When TaTiN2 in Amm2 is calculated with DFT (PBEsol), the mean density of states in a window of roughly ±0.4 eV centred on E_F is 0.527 states/eV per atom and the maximum spin magnetic moment on a single atom is 0.159 μB. When cubic HfO₂ in Fm3̄m (6 GPa) is calculated with MS2, the effective mass of electrons is 0.83 m_e. We ran r2SCAN meta-GGA on Nb₂CN in Pmmn and found that its calculated bandgap energy is 0.00 eV. We ran DFT (PBEsol) on CuBr-V (2 GPa) and found that its length of lattice vector a is 6.709 Å, its volumetric mass density is 6.310 g cm⁻³, its average nearest-neighbor distance is 2.405 Å, its d_min(Br–first shell) is 2.405 Å, its longest Br–neighbour distance in the first coordination sphere is 2.596 Å and its volume change is -2.896 %. Experimentally, CuBr (γ, F-43m) at ambient pressure has a density of 5.26 g/cm³ (X-ray density). When SiGeO4 in Cmmm (-2.25% biaxial strain in the (001) plane) is calculated with DFT (PBEsol), the length of lattice vector a is 5.926 Å, the unit cell dimension b is 5.991 Å, the c-axis length is 2.824 Å, the volumetric mass density is 5.455 g cm⁻³, the average nearest-neighbor distance is 1.788 Å and the d_min(O–first shell) is 1.752 Å. When RbNaH₂O₂ in Pm is calculated with r2SCAN meta-GGA (remark: doubtful), the m_h* (harmonic average over directions) is 1.938 m_e. We ran r2SCAN meta-GGA on Cd₃BiPAs₂ in P6̄m2 and found that its mean density of states in a window of roughly ±0.2 eV centred on E_F is 0.156 states/eV per atom. We ran DFT-LDA on BiF₃ in P6₃/mmc and found that its ΔE_f is -2.48 eV per atom. Measurements on BiF3 (phase not stated) find a formation enthalpy of -909.2 kJ/mol (298.15 K). When cubic SrTiO3 in Pm-3m (started as Pmmm) is calculated with MACE-MPA-0 (machine-learned potential), the volume per atom is 12.3 A^3/atom. Experimentally, it has a volume of 11.91 Å³/atom (diffraction). We ran revPBE on Fe₂PtNiB₂ in Fmm2 (remark: doubtful: it includes the strain energy of another functional's geometry) and found that its ΔE_f is -0.17 eV per atom. When C40 CrSi₂ is calculated with DFT (PBEsol), the effective mass of electrons is 0.80 m_e. In the lab, it shows an electron mass of 12 m_e (C40, density-of-states). When Ta₃Ni₂Si in Fd3̄m (2.5 GPa) is calculated with DFT (PBEsol), the length of lattice vector a is 11.03 Å, the volumetric mass density is 13.64 g cm⁻³, the average nearest-neighbor distance is 2.510 Å, the d_min(Ni–first shell) is 2.382 Å, the longest Ni–neighbour distance in the first coordination sphere is 2.711 Å and the volume change is -1.096 %. We ran vdW-DF-cx on AuAlMn₃O₈ in Cm and found that its net magnetization is 0.67 μB/atom. When MoIr in R-3m is calculated with PET-OMAD-S (machine-learned potential), the ΔE_f is -0.12 eV per atom. We ran DFT-LDA on MnFeTe₂ in P3̄m1 ([0001] axis strained uniaxially by -1%) and found that its net magnetization is 1.26 μB/atom. We ran PET-OMAD-S (machine-learned potential) on ZnAl in R-3m (+3% biaxial strain in the (0001) plane) and found that its ΔE vs. the undeformed cell is 3.641 meV/atom and its average in-plane normal stress (+ tensile, − compressive) is 1.360 GPa. When a two-dimensional structure of NiI₂ is calculated with SCAN (remark: not the ground state), the VBM depth below vacuum is 5.68 eV. When CoPdGe2 in P21 is calculated with DFT (PBEsol), the volume per atom is 13.8 A^3/atom. We ran optB88-vdW on PbSn₃O₈ in Cmmm and found that its volume per atom is 12.9 A^3/atom. When orthorhombic Ca2Si in Pnma is calculated with r2SCAN meta-GGA (remark: without LO-TO splitting), the highest phonon wavenumber at q = 0 (without LO–TO splitting) is 270 cm⁻¹. When NbNO in C2/m is calculated with DFT (PBEsol), the minimum nearest-neighbour distance for Nb is 1.886 Å. When TaNbAsP in Imm2 is calculated with DFT (PBEsol) (remark: doubtful: the k-mesh, or the interpolation on it, may be too coarse), the mean density of states in a window of roughly ±0.2 eV centred on E_F is 0.162 states/eV per atom and the mean magnitude of the group velocity on the Fermi surface is 3.272 10⁵ m/s. We ran rev-vdW-DF2 on ordered Sb₂Se₀.₅Te₂.₅ in Cm (1 GPa) and found that its volume per atom is 30.7 A^3/atom. When WTeCrMoO₁₂ in P4 is calculated with DFT (PBEsol), the volume per atom is 12.6 A^3/atom. When GeSi₂O₆ in C2 (biaxial ε_∥ = +3%, (001) plane) is calculated with DFT (PBE) (remark: doubtful), the m_h* (harmonic average over directions) is 3.207 m_e. We ran PET-OMAD-S (machine-learned potential) on Pb₂ZnSeTe₂ in P3m1 (3 GPa) and found that its volume per atom is 26.3 A^3/atom. We ran DFT (PBEsol) on wurtzite CdSe in P6₃mc ([0001] axis strained uniaxially by +1.5%) and found that its length of lattice vector a is 4.275 Å, its c-axis length is 7.118 Å, its volumetric mass density is 5.641 g cm⁻³, its average nearest-neighbor distance is 2.632 Å, its d_min(Se–first shell) is 2.632 Å and its longest Se–neighbour distance in the first coordination sphere is 2.644 Å. In experiments on unstrained CdSe (P63mc), the density is 5.66 g/cm³. In experiments on unstrained CdSe (wurtzite, P63mc), a = 4.298, c = 7.002 Å (298 K, X-ray diffraction). We ran PET-OMAD-S (machine-learned potential) on InAl₃P₂As₂ in Pmm2 (1.5 GPa) and found that its volume per atom is 22.3 A^3/atom. When Ca₂NI in R3̄m (under uniaxial strain of -3% in the [112̄0] direction, other dimensions fixed) is calculated with CHGNet 0.3.0 (machine-learned potential), the ΔE vs. the undeformed cell is 8.165 meV/atom and the uniaxial stress (+ tensile, − compressive) is -3.722 GPa. When a two-dimensional structure of YCl₃ is calculated with DFT (PBEsol), the VBM depth below vacuum is 8.34 eV. When BiSbSe3 in R3m is calculated with PBE+D3(BJ) (remark: without LO-TO splitting), the highest phonon wavenumber at q = 0 (without LO–TO splitting) is 194 cm⁻¹. When L10 FeNi is calculated with DFT (PBEsol), the volume per atom is 10.8 A^3/atom. As measured, FeNi (P4/mmm) has a volume of 11.49 Å³/atom (diffraction).